Computed values

Formula; Symmetry; Case; experiment; Functional; Remark; Result
Mg2CdHgTe4; No. 8; +1% isotropic strain within the (010) plane; -; PBE; -; "hole mass (harmonic mean over directions) 0.219 m_e; energy relative to the unstrained cell 1.195 meV/atom; mean in-plane stress, positive in tension 0.569 GPa"
Nb2SiS; Imm2; -; -; PBEsol; doubtful; density of states within about 0.2 eV of the Fermi level 0.189 states/eV per atom
rutile TiO2; P42/mnm; -1.2% biaxial strain in the (100) plane; -; PBE; -; "energy relative to the unstrained cell 2.840 meV/atom; mean in-plane stress, positive in tension -3.676 GPa"
WMoTe4; No. 187; -1% isotropic strain within the (0001) plane; -; LDA; -; volume 23.5 Å³/atom
YScInN3; P3m1; -; -; LDA; doubtful: it includes the strain energy of another functional's geometry; formation energy -1.42 eV/atom
WMoRu6; No. 187; +1% isotropic strain within the (0001) plane; -; PBE; -; density of states within about 0.2 eV of the Fermi level 1.013 states/eV per atom
RuFeTe2Se2; No. 10; +1.5% isotropic strain within the (100) plane; -; HSE06; doubtful; computed smallest direct gap 1.045 eV
Ni4GeSi3; No. 146; -0.5% isotropic strain within the (11-20) plane; -; r2SCAN; -; "density of states within about 0.2 eV of the Fermi level 0.311 states/eV per atom; energy relative to the unstrained cell 0.487 meV/atom; mean in-plane stress, positive in tension -1.343 GPa"
fcc nickel; -; -; density = 8.9 g/cm³ (cubic, 293 K), a = 3.52 Å (cubic, 300 K); LDA; -; "density 9.725 g/cm³; mean distance to the nearest neighbour 2.420 Å; lattice constant a 3.422 Å; mean distance from the Ni site to its 12 nearest neighbours 2.420 Å"
WO2Cl2; Pmc21; -; -; rev-vdW-DF2; -; longest distance from W to its first shell of neighbours 1.799 Å
K3TaO8; No. 121; +1.6% isotropic strain within the (001) plane; -; r2SCAN; -; volume 15.4 Å³/atom
silver indium diselenide; No. 156; -; -; r2SCAN; doubtful; mean Fermi velocity 2.429 10⁵ m/s
Ga3As2Sb; No. 8; +1.6% strain applied along the [001] axis; -; PET-OMat-S (machine-learned potential); -; "energy relative to the unstrained cell 1.698 meV/atom; uniaxial stress, positive in tension 1.342 GPa"
CeRhIn5; No. 123; -1.2% isotropic strain within the (001) plane; -; PBEsol; -; net magnetic moment 0.11 μB/atom
4H-Ge; P63/mmc; -; Ge (Fd-3m): volume = 22.64 Å³/atom (298 K, diffraction); GFN1-xTB (tight binding); -; volume 24.4 Å³/atom
Fe2Pt3Pd3; Cmmm; at 20 GPa; -; MACE-MPA-0 (machine-learned potential); -; volume 13.7 Å³/atom